Computed values

La3BN4 (space group Pnma) | r²SCANh | volume 15.4 Å³/atom
FeP₂S₂ (space group P2₁/c, No. 14) | r²SCAN | density 4.15 g/cm³ | energy above competing phases 146 meV/atom | cohesive energy 3.71 eV/atom
BaLaAgSe₃ (space group Cmcm, No. 63) | r²SCAN | net magnetic moment 0.00 μB/atom
RbBiF₄ (space group I4₁md, No. 109) | r²SCAN | net magnetic moment 0.00 μB/atom
KBrF₄ (space group I4/mcm, No. 140) | r²SCAN+rVV10 | volume 17.0 Å³/atom; vs observed: volume = 17.63 Å³/atom (diffraction)
Cs₂AgPdBr₅ (space group P4/mmm, No. 123) | HSE | theoretical band gap 1.04 eV
CoV₂Se₄ (space group C2/m, No. 12) | r²SCAN (remark: the magnetic order is undecided) | largest atomic moment 2.27 μB | magnetisation 0.00 T | lead of parallel spins over the best other order -11 meV per magnetic atom
Sr₂Cr(BO₃)₂ (space group C2/m, No. 12) | r²SCAN+rVV10 | lead of parallel spins over the best other order -4 meV per magnetic atom
BaPdP₂ (space group Cmcm, No. 63) | GGA-PBE | net magnetic moment 0.00 μB/atom
MgCdIn2 (space group C2/m) | r²SCAN | density 6.53 g/cm³ | cohesive energy 1.95 eV/atom | states at Fermi level 0.38 per eV per atom
RbSiF₅ (space group Pnma, No. 62) | PBE0 | theoretical least direct gap 9.95 eV | density 3.16 g/cm³ | energy above competing phases 34 meV/atom
KCuHfTe₃ (space group Cmcm, No. 63) | GGA-PBE | density 6.09 g/cm³ | cohesive energy 3.76 eV/atom | states at Fermi level 0.07 per eV per atom